Formula & Symmetry & Method & Remark & Energy of formation [eV/atom] & measured \\
\hline
Cu2HgI4 & P-42m & DFT-PBEsol & - & -0.38 & - \\
MgZnHfO4 & Cm & DFT (r2SCAN) & - & -2.86 & - \\
Ca3 O7 Ti2 & I4/mmm, tetragonal & DFT-PBEsol & - & -3.17 & Ca3 O7 Ti2 (Cmc21): formation enthalpy -3999.1 kJ/mol (298 K) \\
LiTiRhSn & F-43m & DFT (r2SCAN) & - & -0.73 & - \\
Pb2 S1 Se2 Zn1 & Imm2, orthorhombic & hybrid DFT (HSE06) & - & -0.52 & - \\
SrMg2Zr2O7 & Imm2 & DFT (r2SCAN) & - & -3.33 & - \\
Al1 Ga3 N3 Sb1 & P3m1, trigonal & SG4 & - & -0.31 & - \\
HfPtNiIn & F-43m & DFT (LDA) & doubtful: it includes the strain energy of another functional's geometry & -0.65 & - \\
anatase-type ZrO2 & I41/amd & RPA@r2SCAN & - & -3.62 & ZrO2 (P21/c): formation enthalpy -1101 kJ/mol (at 298.15 K) \\
TaHfWMo & F-43m & DFT (r2SCAN) & - & 0.00 & - \\
Ba6NaCd2In3 & Immm & PET-MAD-S 1.6 (machine-learned potential) & - & -0.44 & - \\
RbCsAuBi & Ama2 & SevenNet-0 (machine-learned potential) & - & -0.45 & - \\
Cs2 F5 Mo1 & P4/mmm, tetragonal & DFT (r2SCAN) & not the ground state & -2.87 & - \\
ordered Sn₀.₇₅Ge₀.₂₅O & P1, triclinic & MACE-MPA-0 (machine-learned potential) & doubtful: it includes the strain energy of another functional's geometry & -1.37 & - \\
Al1 In2 P2 Sb1 & P3m1, trigonal & MS-B86bl & - & -0.18 & - \\
Ag3 Nb1 & P4/nmm, tetragonal & r2SCAN-L & - & 0.17 & - \\